Formula & Space group & Case & Method & Remark & Result & experimental value \\
\hline
SnTiC$_{2}$ & R$\bar{3}$m & biaxially strained by -3.6% in the (0001) plane & SCAN & - & density of states within about 0.2 eV of the Fermi level 0.194 states/eV per atom; mean Fermi velocity 5.346 10⁵ m/s & - \\
BaCaNb$_{2}$O$_{6}$ & P4/mmm & biaxially strained by -1% in the (001) plane & PBEsol & - & density of states within about 0.2 eV of the Fermi level 0.245 states/eV per atom; energy relative to the unstrained cell 3.359 meV/atom; mean in-plane stress, positive in tension -4.123 GPa & - \\
bismuthinite (Bi$_{2}$S$_{3}$) & - & biaxially strained by -2.4% in the (001) plane & r2SCAN+D3(BJ) & - & lattice constant a 11.08 Å; lattice constant b 3.886 Å; lattice constant c 11.27 Å; density 7.040 g/cm³; mean distance to the nearest neighbour 2.650 Å; shortest distance from S to its first shell of neighbours 2.610 Å & Bi2S3 (Pnma): a = 11.322 Å (powder X-ray diffraction, on the paper's own axes); unstrained Bi2S3 (bismuthinite, Pnma): density = 6.8 g/cm³ (specific gravity of mineral) \\
calcite-type ZnCO$_{3}$ & - & - & HSE06@PBE & - & calculated band gap 5.8 eV & - \\
WMoSe$_{4}$ & P$\bar{3}$m1 & - & GFN1-xTB (tight binding) & doubtful: it relaxed to a cell whose proportions differ from the given one's by over 8% & volume 19 Å³/atom & - \\
perovskite cesium cadmium fluoride & - & - & PBEsol & - & calculated smallest direct gap 4.423 eV & - \\
monoclinic BaBiO$_{3}$ & C2/m & biaxially strained by +1% in the (100) plane & PBE & - & energy relative to the unstrained cell 2.101 meV/atom; mean in-plane stress, positive in tension 2.080 GPa; density of states within about 0.2 eV of the Fermi level 0.039 states/eV per atom & - \\
Cd$_{5}$HgZn$_{2}$Se$_{8}$ & P3m1 & under uniaxial strain of -2% in the [0001] direction & PBE & - & lattice constant a 4.330 Å; lattice constant c 27.77 Å; density 5.619 g/cm³; mean distance to the nearest neighbour 2.610 Å; shortest distance from Cd to its first shell of neighbours 2.656 Å; longest distance from Cd to its first shell of neighbours 2.671 Å & - \\
BaMnF4 & Cmc21 & spins alternating (001) planes & r2SCAN & - & net moment 0.0 μB/atom & - \\
Dy$_{5}$NiPb$_{3}$ & P6$_{3}$/mcm & - & PBE & - & energy of formation -0.5 eV/atom & - \\
Hf$_{3}$ZrO$_{8}$ & P1 & biaxially strained by -1.5% in the (001) plane & r2SCAN & - & hole mass (harmonic mean over directions) 2.153 m_e; energy relative to the unstrained cell 7.441 meV/atom; mean in-plane stress, positive in tension -6.811 GPa & - \\
Mn$_{4}$SeTe$_{3}$ & P4mm & - & vdW-DF-cx & not the ground state & volume 21 Å³/atom & - \\
Sc$_{3}$TiAl$_{2}$O$_{9}$ & P4/mmm & - & LDA & doubtful & density of states within about 0.4 eV of the Fermi level 0.217 states/eV per atom & - \\
GaYN2 & P3m1 & - & PBE & - & mean electron mass 0.13 m_e & - \\
TiNbRu$_{4}$PtAl$_{3}$ & Amm2 & - & PET-OMat-S (machine-learned potential) & - & volume 15 Å³/atom & - \\
Ga$_{5}$InN$_{6}$ & P3m1 & - & HSE06@PBE & - & calculated band gap 1.9 eV & - \\
spinel ZnGa$_{2}$O$_{4}$ & Fd$\bar{3}$m & - & LDA & - & energy of formation -2.2 eV/atom & - \\
InGa$_{2}$AlSb$_{4}$ & R3m & under uniaxial strain of -3% in the [0001] direction & PBEsol & - & energy relative to the unstrained cell 7.335 meV/atom; uniaxial stress, positive in tension -2.475 GPa & - \\
Cu5Zn2O7 & C2/m & - & PBEsol & - & mean distance from the Cu site to its 6 nearest neighbours 2.101 Å & - \\
γ-Ni & - & biaxially strained by +0.75% in the (111) plane & MEAM (force field) & - & volume 11 Å³/atom & unstrained Ni (Fm-3m): volume = 10.94 Å³/atom (293 K, diffraction) \\
KBBF (KBe2BO3F2) & R32 & -1.5% biaxial strain in the (0001) plane & LDA & - & mean electron mass 0.59 m_e & - \\
Sr$_{2}$PdO$_{3}$ & Immm & under uniaxial strain of +1% in the [001] direction & WC & doubtful: the gap is so narrow that the bands may be crossed or inverted & calculated smallest direct gap 0.494 eV & - \\
CdSnO$_{3}$ & C2/m & -3.6% biaxial strain in (001), no Poisson relaxation & PBEsol & - & mean electron mass 0.15 m_e & - \\
NiFeTiO$_{5}$ & Amm2 & - & r2SCAN & - & net moment 0.0 μB/atom & - \\